optB88-vdW predicts that CuSbS2 in Pnma (at 3 GPa) has a computed band gap of 0.9 eV. Measurements on CuSbS2 (Pnma) find an optical gap of 1.4 eV (taken as an indirect edge, at an unstated temperature, by diffuse reflectance, on a powder).

HSE06 predicts that CrAu2 in Pnma (at 6 GPa) has a total magnetic moment per atom of 0.0 Bohr magnetons per atom.

LAK predicts that Mg2ZrMnN4 in P2/m has a total magnetic moment per atom of 0.4 Bohr magnetons per atom.

r2SCAN+rVV10 gives VSTe in P2/m a total magnetic moment per atom of 0.3 Bohr magnetons per atom.

r2SCAN predicts that Mg2CdSnSe4 in Pmmm has an average volume per atom of 23 Å³/atom.

rev-vdW-DF2 predicts that Mo3VS8 in P-6m2 (-0.75% biaxial strain in the (0001) plane) has an ε_zz (z normal to the (0001) plane) of 0.327 %.

HISS gives Fe2NiB2 in P4/mbm a computed band gap of 0.0 eV.

r2SCAN gives Al4ZrTi2O12 in R-3 (-3% uniaxial strain along [11-20]) a ΔE vs. the undeformed cell of 9.079 meV atom⁻¹ and an applied uniaxial stress (σ > 0 for tension) of -9.544 GPa.

r2SCAN gives CdAlPS in R3m a θ_D from elastic constants of 350.7 K.

HSE06 predicts that HfTi3CN2 in P1 (-2.4% uniaxial strain along [100]) has a density of electronic states g(E) within roughly 0.4 eV on either side of the Fermi level of 0.243 states/eV per atom, a ΔE vs. the undeformed cell of 7.359 meV atom⁻¹ and an applied uniaxial stress (σ > 0 for tension) of -8.696 GPa.

TASK gives K2HgSnS4 in C2 an electron band mass of 0.60 mₑ.

PBEsol predicts that Y4Rh3Pt in P4/mmm (+2% biaxial strain in the (110) plane) has a density of electronic states g(E) within roughly 0.2 eV on either side of the Fermi level of 0.502 states/eV per atom and a mean in-plane stress (negative in compression) of 3.312 GPa.

DD-RSH-CAM gives C20H14N2O8 in P-1 a computed band gap of 4.0 eV.

HSE06 gives CoZr4N5 in I4/m (spins alternating (101) planes) a total magnetic moment per atom of 0.0 Bohr magnetons per atom.

rVV10 predicts that C16H11ClO in P1 (remark: doubtful) has an electron band mass of 6.22 mₑ.

PBEsol predicts that Ag2In2SnSb in R3m has an average volume per atom of 24 Å³/atom.